First-principles data

Task: estimate the r²SCAN result for MgZn₃S₂Te₂ (#160).
Answer: calculated density 4.490 g/cc, average nearest-neighbour interatomic distance 2.458 Å, unit-cell edge length a 4.110 Å, lattice parameter c 40.95 Å and mean Zn-site bond distance (CN = 4) 2.484 Å

Task: estimate the r²SCAN result for Cs₃InP₂ (#72).
Answer: calculated density 4.152 g/cc, average nearest-neighbour interatomic distance 3.086 Å, unit-cell edge length a 8.328 Å, cell parameter along the b axis 15.61 Å, lattice parameter c 7.084 Å and average Cs-site bond length (first coordination sphere) 3.778 Å

Q: What does r²SCAN give for In3Ga2P2Bi3 (C2)?
A: The calculated density is 6.435 g/cc, the average nearest-neighbour interatomic distance is 2.544 Å, the unit-cell edge length a is 13.89 Å, the cell parameter along the b axis is 6.260 Å, the lattice parameter c is 9.771 Å and the β (conventional cell) is 134.6 deg.

Q: What does r²SCAN give for Ta₂NbAu₆ (#166)?
A: The calculated density is 17.61 g/cc, the average nearest-neighbour interatomic distance is 2.702 Å, the unit-cell edge length a is 8.056 Å, the lattice parameter c is 8.239 Å, the mean bond length at the Nb site for 14-fold coordination is 2.976 Å and the mean bond length at the Ta site for 14-fold coordination is 2.978 Å.

Task: estimate the r²SCAN result for InGaBi₂O₈ (#2).
Answer: calculated density 7.989 g/cc, average nearest-neighbour interatomic distance 2.044 Å, unit-cell edge length a 4.862 Å, cell parameter along the b axis 5.775 Å, lattice parameter c 5.866 Å and mean Bi-site bond distance (CN = 6) 2.102 Å

Q: What does r²SCAN give for CsBaN₃O₆ (#146)?
A: The calculated density is 3.251 g/cc, the average nearest-neighbour interatomic distance is 1.581 Å, the unit-cell edge length a is 7.878 Å, the lattice parameter c is 11.64 Å and the mean Ba-site bond distance (CN = 9) is 2.843 Å.

Q: What does r²SCAN give for lanthanum aluminum germanide (#109)?
A: The calculated density is 5.601 g/cc, the average nearest-neighbour interatomic distance is 2.738 Å, the unit-cell edge length a is 4.378 Å, the lattice parameter c is 14.76 Å and the mean Al-site bond distance (CN = 3) is 2.494 Å.
Experiment gives LaAlGe (I41md) a = 4.339, c = 14.821 Å (tetragonal, ordered alpha-ThSi2 derivative, single crystal, 300 K, powder XRD).

Task: estimate the r²SCAN result for ZrAu (P4/mmm) (remark: doubtful: two programs disagree under PBEsol).
Answer: calculated density 12.24 g/cc

Q: What does GGA-PBEsol give for SrTiN₂ (#129)?
A: The calculated density is 4.778 g/cc, the average nearest-neighbour interatomic distance is 2.066 Å, the unit-cell edge length a is 3.855 Å, the lattice parameter c is 7.646 Å and the average Sr-site bond length (first coordination sphere) is 2.579 Å.
Experimentally, it has a = 3.88, c = 7.699 Å (powder X-ray diffraction).

Q: What does GGA-PBEsol give for Cd₅S₃Se₂ (#166)?
A: The calculated density is 6.554 g/cc, the average nearest-neighbour interatomic distance is 2.734 Å, the unit-cell edge length a is 3.876 Å, the lattice parameter c is 47.67 Å and the mean Cd-site bond distance (CN = 6) is 2.745 Å.

Q: What does r²SCAN give for BaInSi₂Ge (#44)?
A: The calculated density is 5.125 g/cc, the average nearest-neighbour interatomic distance is 2.816 Å, the unit-cell edge length a is 4.514 Å, the cell parameter along the b axis is 4.738 Å, the lattice parameter c is 11.54 Å and the average Si-site bond length (first coordination sphere) is 2.694 Å.

Task: estimate the r²SCAN result for RbKS (#216).
Answer: calculated density 2.365 g/cc, average nearest-neighbour interatomic distance 3.293 Å, unit-cell edge length a 7.605 Å and mean S-site bond distance (CN = 8) 3.293 Å